Calculated properties

Task: estimate the DFT-r2SCAN result for BaGe4O9 (space group P-6c2).
Answer: ΔEf -2.08 eV per atom

Q: What does DFT-r2SCAN give for Cu12La5Ba2 (space group R-3m)?
A: The ΔEf is -0.16 eV per atom.

Task: estimate the r²SCAN+rVV10 result for Sr2LiNI2 (space group P-3m1).
Answer: ΔEf -1.35 eV per atom

Task: estimate the DFT-r2SCAN result for Ru2B4H (space group P-6m2) (nonmagnetic calculation).
Answer: ΔEf -0.04 eV per atom

Task: estimate the DFT-r2SCAN result for BaLi2O2 (space group Pnma).
Answer: ΔEf -2.21 eV per atom

Task: estimate the DFT-HSE06 result for rock-salt CaS (space group Fm-3m).
Answer: ΔEf -2.33 eV per atom
Experimentally, it has a formation enthalpy of -465 kJ/mol (298 K).

Q: What does DFT-r2SCAN give for AlMoB MAB phase?
A: The ΔEf is -0.48 eV per atom.
Experiment gives AlMoB (Cmcm) a formation enthalpy of -132 kJ/mol, or -0.456 eV/atom (layered orthorhombic AlMoB, ceramic, 298 K, thermal analysis and calorimetry with literature data for MoB and Al).

Task: estimate the DFT-r2SCAN result for SnIrZr (space group P-62m).
Answer: ΔEf -0.81 eV per atom

Q: What does r²SCAN+rVV10 give for LiTiON (space group P-3m1)?
A: The ΔEf is -1.98 eV per atom.

Task: estimate the DFT-r2SCAN result for AlHF2 (space group P-1).
Answer: ΔEf -2.57 eV per atom

Q: What does DFT-r2SCAN give for InNaP2O7 (space group P2_1/c)?
A: The ΔEf is -2.36 eV per atom.

Q: What does DFT-PBE give for B1 YSb?
A: The ΔEf is -1.18 eV per atom.
Experiment gives YSb (Fm-3m) a formation enthalpy of -53 kcal/mol (NaCl type).